DFT results

We ran r2SCAN meta-GGA on Mg3InGaO6 [R3m] and found that its volume is 11.7 Å³/atom.

We ran r2SCAN meta-GGA on In2BeTe4 [I-4] and found that its volume is 32.4 Å³/atom.

When GeO2 [P-6m2] is calculated with HSE06 hybrid DFT, the volume is 10.9 Å³/atom. As measured, GeO2 (P42/mnm) has a volume of 9.20 Å³/atom (diffraction).

When calcite-type lutetium borate is calculated with G0W0 with the Bethe-Salpeter equation (from r²SCAN), the energy of the lowest direct exciton by G0W0 and the Bethe-Salpeter equation is 7.04 eV.

When AuYTe2 [Pnnm] is calculated with HSE06 hybrid DFT, the calculated least direct gap is 2.01 eV.

We ran HSE06 hybrid DFT on palmierite-type Nb2Ba3O8 and found that its net magnetic moment is 0.00 μB/atom.

We ran r²SCAN+rVV10 on PtIrMnTi [F-43m] and found that its formation energy is -0.73 eV/atom.

When Fe2TlS2 [Cmmm] is calculated with r²SCAN+rVV10, the net magnetic moment is 0.00 μB/atom.

We ran r2SCAN meta-GGA on NbVCo2Sn2 [P63/mmc] and found that its formation energy is -0.05 eV/atom.

We ran DFT (PBE) on half-Heusler titanium cobalt antimonide [F-43m] and found that its bulk modulus is 142 GPa.

We ran r²SCAN+rVV10 on NaCrTe2 [P-3m1] and found that its density is 5.30 g/cm³, its energy above competing phases is -52 meV/atom and its cohesive energy is 3.23 eV/atom.

We ran HSE06 hybrid DFT on LiNaTe [Pnma] and found that its calculated band gap is 3.23 eV.

When V2CrGaO6 [R3] is calculated with r²SCAN+U, the density is 5.34 g/cm³.

We ran r²SCAN+D4 on (C2H3N)2(I2) [C2/m] and found that its volume is 16.0 Å³/atom.

When MoEuCN [R3m] is calculated with DFT (PBE), the volume is 12.6 Å³/atom.

When AuY2 [Pnma] is calculated with r2SCAN meta-GGA, the density is 7.85 g/cm³, the cohesive energy is 4.60 eV/atom and the states at Fermi level is 0.84 per eV per atom.